crystal  symmetry  functional  calculated band gap [eV]  experiment
Cs₅H₂₃  P3  DFT-r2SCAN  3.11  -
caesium oxide (Cs₂O)  Pnma  DFT-HSE06  1.98  Cs2O (R-3m): band gap = 1.65 eV (powder, 4.2 K, optical absorption)